Calculated properties

| Formula | Space group | Case | expt. | Method | V/N [Å³/atom] |
|---|---|---|---|---|---|
| monoclinic BaSrGa4Te8 | C2, No. 5 | +1.5% uniaxial strain along [001] | - | GGA-PBEsol | 33 |
| tetragonal Au2ZnSnS4 | I-4, No. 82 | - | - | r²SCAN | 23 |
| CuAu-ordered InGaP2 | P-4m2 | - | - | LAK | 24 |
| Ag | Im-3m | - | Ag (Fm-3m): volume 17.05 Å³/atom (293 K, diffraction) | GGA-PBE | 18 |
| tetragonal Sr2TiSnO6 | P4/mmm, No. 123 | - | - | SevenNet-0 (machine-learned potential) | 13 |
| rhombohedral ordered Ge0.125Si0.875C | R3m, No. 160 | +1.6% biaxial strain in the (0001) plane | - | r2SCAN+rVV10 | 11 |
| cubic K2TaNbSe6 | Fm-3m, No. 225 | at 4 GPa | - | WC | 25 |
| L12 PdAu3 | Pm-3m, No. 221 | - | - | MACE-MPA-0 (machine-learned potential) | 17 |
| hexagonal TiCrAlC | P6_3mc, No. 186 | - | - | PET-OMat-S (machine-learned potential) | 12 |
| orthorhombic NbWMoSi6 | Fmm2, No. 42 | -2.4% biaxial strain in the (001) plane | - | GGA-PBE | 13 |
| orthorhombic SnSrHf2O6 | Amm2, No. 38 | - | - | SevenNet-l3i5 (machine-learned potential) | 14 |
| AgGaCl4 | C2/m | - | - | PBE+D3(BJ) | 23 |
| tetragonal InSi2SbO8 | I-4m2, No. 119 | - | - | PET-MAD-S 1.6 (machine-learned potential) | 11 |
| YGa3Al2N6 | Cm | - | - | PET-OMAD-S (machine-learned potential) | 12 |
| hexagonal ScFe3Mn3Sn6 | P6mm, No. 183 | - | - | GGA-PBE | 17 |
| LiNbO3-type LiTaO3 | - | +0.5% uniaxial strain along [11-20] | unstrained LiTaO3 (R3c): volume 10.56 Å³/atom (diffraction) | LDA | 10 |
| cubic PdSe2 | Pa-3, No. 205 | -1.5% biaxial strain in the (111) plane | unstrained PdSe2 (Pbca): volume 21.20 Å³/atom (diffraction) | GGA-PBE | 20 |
| tetragonal RuNiGaAl | P4mm, No. 99 | - | - | LDA | 12 |
| IrPt7Si8 | Pm | +1.5% biaxial strain in the (100) plane | - | GGA-PBE | 15 |
| orthorhombic LiMnO2 | Fddd, No. 70 | -2.25% biaxial strain in the (001) plane | unstrained LiMnO2 (Pmmn): volume 9.23 Å³/atom (diffraction) | SevenNet-0 (machine-learned potential) | 10 |
| rhombohedral Nb6CoZn6 | R-3m, No. 166 | - | - | GGA-PBE | 16 |
| monoclinic ZrNb2CrN4 | Cm, No. 8 | - | - | GGA-PBE | 11 |
| monoclinic SbFeO2F2 | C2/c, No. 15 | - | volume 13.15 Å³/atom (293 K, diffraction) | GGA-PBEsol | 13 |
| CoPt3Ge2Si2 | Pm | - | - | GGA-PBE | 15 |